r²SCAN run on Na2In3 (space group P4/m) finished: computed energy gap = 0.00 eV
HSE run on monoclinic KSc2InSe4 (space group C2/m) finished: computed energy gap = 1.58 eV
r²SCAN+U run on tetragonal RbMnO2 (space group I-42d) finished: computed energy gap = 0.00 eV
r²SCAN+U run on trigonal Na5Ni3F18 (space group P312) finished: computed energy gap = 0.00 eV
HSE run on cubic Ca2C (space group Fm-3m) finished: computed energy gap = 0.82 eV
HSE run on NaTl2MoF6 (space group Fm-3m) finished: computed energy gap = 2.90 eV
r²SCAN+U run on monoclinic Na5Fe4(O2)(PO4)5 (space group C2) finished: computed energy gap = 1.77 eV
HSE run on tetragonal KInBr2 (space group P4/mmm) finished: computed energy gap = 2.12 eV
r²SCAN+rVV10 run on triclinic TlAg2CuTe2 (space group P-1) finished: computed energy gap = 0.59 eV
HSE run on rhombohedral lanthanum orthoferrite (space group R-3c) finished: computed energy gap = 3.73 eV
GGA-PBEsol run on trigonal CrCoSi (space group P3m1) finished: computed energy gap = 0.00 eV
HSE run on rhombohedral CrZr6I12 (space group R-3) finished: computed energy gap = 1.59 eV
HSE run on monoclinic Ag3NbO4 (space group P2/c) finished: computed energy gap = 1.81 eV
r²SCAN+rVV10 run on triclinic K2AlTaS5 (space group P-1) finished: computed energy gap = 1.06 eV
HSE run on monoclinic La2HgO4 (space group C2/m) finished: computed energy gap = 3.80 eV
HSE run on elpasolite-type K2NaGaF6 (space group Fm-3m) finished: computed energy gap = 8.83 eV
r²SCAN run on tetragonal CsAlGeSi4 (space group I-4m2) finished: computed energy gap = 0.00 eV
GGA-PBE run on monoclinic Sc4MnSi4 (space group C2/m) finished: computed energy gap = 0.00 eV
HSE run on tetragonal caesium selenide (space group P4/nmm) finished: computed energy gap = 2.81 eV
HSE run on monoclinic NaMgAlO3 (space group C2/m) finished: computed energy gap = 6.55 eV
HSE run on tetragonal K2SrSn4 (space group I4/mcm) finished: computed energy gap = 0.00 eV
HSE run on rhombohedral rubidium iodate (space group R3m) finished: computed energy gap = 3.79 eV [expt.: band gap 4.0 eV (powder)]
r²SCAN+rVV10 run on tetragonal Ba2EuSbO6 (space group I4/m) finished: computed energy gap = 0.51 eV
r²SCAN run on tetragonal LiCuS (space group P-42m) finished: computed energy gap = 1.12 eV [expt.: LiCuS (phase not stated): optical gap 2.5 eV (forbidden direct transition assumed, sputtered film, optical transmission and reflection)]
HSE run on orthorhombic SrLu2O2F4 (space group Aea2) finished: computed energy gap = 6.48 eV
r²SCAN run on monoclinic ScP2 (space group C2/m) finished: computed energy gap = 0.00 eV
HSE run on cubic KCaRhH6 (space group F-43m) finished: computed energy gap = 4.26 eV
r²SCANh run on rhombohedral Ra2LaTaO6 (space group R3) finished: computed energy gap = 4.62 eV
DD-r²SCANH with spin-orbit coupling run on monoclinic Li3Cu3V2O8 (space group C2/c) finished: computed energy gap = 2.60 eV
HSE run on orthorhombic Hg4SF2 (space group Pnn2) finished: computed energy gap = 2.02 eV
r²SCAN+rVV10 run on monoclinic K2AgPdBr6 (space group P21/c) finished: computed energy gap = 0.00 eV
r²SCAN run on hexagonal Li2TaB4H2 (space group P6/mmm) finished: computed energy gap = 0.00 eV